DFT results

GeO2 (R32) by GGA-PBE → lowest optical phonon frequency at Γ (imaginary shown as negative) -72.29 1/cm, mean clamped-ion dielectric constant 2.476, n∞ (orientational average) 1.573 [experiment: GeO2 (P42/mnm): electronic permittivity = 4.4 (along c); GeO2 (amorphous): refractive index = 1.606 (fused)]